According to PET-OMat-S (machine-learned potential), Ni2CuSn (I-4m2) has a polycrystalline shear modulus in the Voigt-Reuss-Hill approximation of 39.15 GPa, an E_VRH of 107.8 GPa, a single-crystal elastic constant C11 of 178.2 GPa, a single-crystal elastic constant C12 of 135.2 GPa, a single-crystal elastic constant C13 of 129.2 GPa and a single-crystal elastic constant C33 of 166.1 GPa. According to HSE06+D3, PdSe2Br6 (P-1) has a computed bandgap energy of 2.44 eV. At the vdW-DF2 level, CrRh2 (P63/mmc) shows a volume per atom of 14.5 Å^3/atom. At the PET-MAD-S 1.6 (machine-learned potential) level, BaAu2PbTe4 (I222) shows a ΔHf of -0.62 eV/atom. According to MACE-MPA-0 (machine-learned potential), Rh4NiAu (P4/mmm) has a ΔHf of 0.10 eV/atom. At the AM05 level, Sc2MoSi5 (I4mm) shows a DOS within ~0.2 eV of EF of 0.540 states/eV per atom. At the DFT-r2SCAN level, Rb3AuI2 (I4/mmm) (remark: doubtful) shows a directionally averaged hole effective mass (harmonic mean) of 2.062 m₀. At the PET-OMAD-S (machine-learned potential) level, Ta2TiSi2C5 (P3m1) (-3% biaxial strain parallel to (11-20)) shows an E_strain of 26.11 meV/atom and an average of the two in-plane principal stresses (tension taken as positive) of -11.41 GPa. At the r2SCAN-L level, TaNbCo4B4 (Cmmm) shows a volume per atom of 9.6 Å^3/atom. According to DFT (LDA), Ca3WO6 (C2/m) (remark: doubtful) has an average electron effective mass of 1.08 m₀. According to DFT-PBEsol, Pb8S3Se4Te (R3m) (remark: doubtful: the gap is so narrow that the bands may be inverted) has an average electron effective mass of 0.11 m₀. According to r2SCAN-L, Hf2RhPt3 (P4mm) has a ΔHf of -0.93 eV/atom. At the PET-OMat-S (machine-learned potential) level, BiO2 (bismuth dioxide) (C2/c) (ε_[100] = -1.6%, uniaxial) shows a volume per atom of 14.8 Å^3/atom. When unstrained BiO2 (C2/c) is measured, the volume is 13.98 Å³/atom (diffraction). According to DFT-r2SCAN, Ba2HgO2Cl2 (C2/m) (cell parameters taken from Sr2HgO2Cl2) has a static k value of 8.1. At the DFT-PBEsol level, Sr2HfS4 (Pbam) (+1% uniaxial strain along [010]) shows an E_strain of 0.354 meV/atom and a σ (uniaxial, tension positive) of 0.461 GPa. At the TASK level, RbGaH4 (F-43m) (+0.5% biaxial strain parallel to (111)) shows a computed min. direct gap of 7.272 eV. According to DFT-r2SCAN, BeZn3Se4 (Pm) (+2.4% biaxial strain parallel to (010)) has a lattice parameter a of 6.586 Å, a lattice parameter b of 3.842 Å, a c lattice constant of 6.947 Å, a calculated density of 4.921 g cm⁻³, a mean nearest-neighbour distance of 2.377 Å and a shortest Zn–X distance (X in the first shell) of 2.436 Å. According to B3PW91, LaScO3 (lanthanum scandate) (R-3) (cell parameters taken from LaLuO3) has a computed min. direct gap of 5.922 eV. Experiment gives unstrained LaScO3 (Pnma) a band gap of 6.0 eV (onset of optical conductivity). At the PET-OMat-S (machine-learned potential) level, Ta3Cr2MoCo3Pt3 (P-1) shows a volume per atom of 14.2 Å^3/atom. According to SG4, NbZr5C6 (P-3m1) (cell parameters taken from NbTi5C6) has a DOS within ~0.4 eV of EF of 0.205 states/eV per atom. At the LAK level, ScInAl2N4 (C2/m) (biaxially strained by +2% in the (001) plane, cell otherwise fixed) shows a computed bandgap energy of 2.51 eV. According to SCAN0, InGaPSb (Pmm2) (ε_[100] = +1.5%, uniaxial) has a computed min. direct gap of 1.436 eV. According to DFT-r2SCAN, BeZn2STe2 (P63mc) (-3% biaxial strain parallel to (11-20)) (remark: without LO-TO splitting) has a highest Γ-point phonon frequency of 608 1/cm. According to DFT-r2SCAN, Ca2La2AlGa3Si4 (Cm) has a calculated density of 4.389 g cm⁻³, a mean nearest-neighbour distance of 2.659 Å, a lattice parameter a of 19.33 Å, a lattice parameter b of 4.145 Å, a c lattice constant of 7.182 Å and an angle between the a and c axes of the conventional cell of 111.8 deg.